Simulation summary

Task: estimate the GGA-PBEsol result for FeNi4Pt (No. 38) (remark: doubtful).
Answer: electronic DOS in a window of about ±0.4 eV centered on the Fermi energy 1.023 states/eV per atom

Task: estimate the MGGAC result for Mn2Co4AlGe (P4/nmm) (2 + 2 superlattice).
Answer: electronic DOS in a window of about ±0.4 eV centered on the Fermi energy 0.522 states/eV per atom, spin polarisation of the electronic states near the Fermi level 34.68 % and largest local spin magnetic moment μ_spin 3.226 Bohr magnetons

Q: What does HSE give for Sr2LiAgIn4Sn2 (Aem2) (2 + 2 superlattice)?
A: The electronic DOS in a window of about ±0.4 eV centered on the Fermi energy is 0.192 states/eV per atom.

Task: estimate the GGA-PBEsol result for Hf2Al3 (Fdd2).
Answer: electronic DOS in a window of about ±0.4 eV centered on the Fermi energy 0.519 states/eV per atom

Q: What does GGA-PBEsol give for Au2Ga (No. 139)?
A: The electronic DOS in a window of about ±0.4 eV centered on the Fermi energy is 0.300 states/eV per atom, the G_Hill is 8.38 GPa, the E_Hill is 24.59 GPa, the C11 is 129.4 GPa, the C12 is 121.1 GPa and the C13 is 133.0 GPa.

Task: estimate the MGGAC result for HfZrNi2Cu2Al2 (No. 156) (1 + 1 superlattice).
Answer: electronic DOS in a window of about ±0.4 eV centered on the Fermi energy 0.461 states/eV per atom

Task: estimate the r²SCAN result for Lu2SbBi (No. 166).
Answer: electronic DOS in a window of about ±0.4 eV centered on the Fermi energy 0.127 states/eV per atom

Q: What does vdW-DF give for Cu4Ge2Se3S3 (No. 25) (2 + 2 superlattice)?
A: The electronic DOS in a window of about ±0.4 eV centered on the Fermi energy is 0.166 states/eV per atom.

Q: What does r²SCAN give for USbTe (No. 129)?
A: The electronic DOS in a window of about ±0.4 eV centered on the Fermi energy is 0.938 states/eV per atom, the spin polarisation of the electronic states near the Fermi level is 83.48 % and the largest local spin magnetic moment μ_spin is 2.642 Bohr magnetons.
In experiments on it, the ordered moment is 1.93 μB (tetragonal P4/nmm, single crystal, for U, magnetization).

Q: What does v2-sregTM give for FeRuPt (I4mm) (remark: not the ground state)?
A: The electronic DOS in a window of about ±0.4 eV centered on the Fermi energy is 1.010 states/eV per atom, the spin polarisation of the electronic states near the Fermi level is 1.59 % and the largest local spin magnetic moment μ_spin is 2.172 Bohr magnetons.

Q: What does WC give for Fe3Co3Pt2 (No. 11) (2 + 2 superlattice)?
A: The electronic DOS in a window of about ±0.4 eV centered on the Fermi energy is 1.170 states/eV per atom, the spin polarisation of the electronic states near the Fermi level is -23.90 % and the largest local spin magnetic moment μ_spin is 2.503 Bohr magnetons.

Task: estimate the BEEF-vdW result for GdZn2Ge2 (No. 139).
Answer: electronic DOS in a window of about ±0.4 eV centered on the Fermi energy 0.665 states/eV per atom, spin polarisation of the electronic states near the Fermi level -52.64 % and largest local spin magnetic moment μ_spin 6.708 Bohr magnetons

Q: What does DFT-LDA give for Ti2Co4CuRh (No. 123) (1 + 1 superlattice)?
A: The electronic DOS in a window of about ±0.4 eV centered on the Fermi energy is 1.140 states/eV per atom and the largest local spin magnetic moment μ_spin is 0.000 Bohr magnetons.

Q: What does r²SCAN+SOC give for Hf2TaNbSi2 (No. 28) (1 + 1 superlattice)?
A: The electronic DOS in a window of about ±0.4 eV centered on the Fermi energy is 0.505 states/eV per atom.

Q: What does r²SCAN give for Sc3Cu2 (No. 164)?
A: The electronic DOS in a window of about ±0.4 eV centered on the Fermi energy is 0.837 states/eV per atom.

Task: estimate the HSE result for Ca2LiCdGa6 (No. 115) (2 + 2 superlattice).
Answer: electronic DOS in a window of about ±0.4 eV centered on the Fermi energy 0.239 states/eV per atom

Task: estimate the HSE12 result for Co6NiPt (No. 123) (2 + 2 superlattice).
Answer: electronic DOS in a window of about ±0.4 eV centered on the Fermi energy 0.336 states/eV per atom, spin polarisation of the electronic states near the Fermi level -46.17 % and largest local spin magnetic moment μ_spin 2.135 Bohr magnetons

Task: estimate the MS2 result for Ta2MoWN2 (No. 99) (1 + 1 superlattice).
Answer: electronic DOS in a window of about ±0.4 eV centered on the Fermi energy 0.267 states/eV per atom

Task: estimate the GGA-PBEsol result for Ni3Pd3Sn2 (No. 25) (1 + 1 superlattice).
Answer: electronic DOS in a window of about ±0.4 eV centered on the Fermi energy 0.713 states/eV per atom

Q: What does r²SCAN+rVV10 give for Ti2Ta2NbWCo2 (No. 115) (2 + 2 superlattice)?
A: The electronic DOS in a window of about ±0.4 eV centered on the Fermi energy is 0.736 states/eV per atom.

Q: What does GGA-PBEsol give for Nb2WAl (No. 123)?
A: The electronic DOS in a window of about ±0.4 eV centered on the Fermi energy is 0.735 states/eV per atom.

Task: estimate the r²SCAN result for VRu3 (No. 221).
Answer: electronic DOS in a window of about ±0.4 eV centered on the Fermi energy 1.098 states/eV per atom

Q: What does r²SCAN give for Hf3Zr3Ru4Ir2 (No. 51) (2 + 2 superlattice)?
A: The electronic DOS in a window of about ±0.4 eV centered on the Fermi energy is 0.477 states/eV per atom.

Q: What does BEEF-vdW give for ZrVTe4 (No. 164) (2 + 2 superlattice)?
A: The electronic DOS in a window of about ±0.4 eV centered on the Fermi energy is 0.641 states/eV per atom, the spin polarisation of the electronic states near the Fermi level is 52.97 % and the largest local spin magnetic moment μ_spin is 1.541 Bohr magnetons.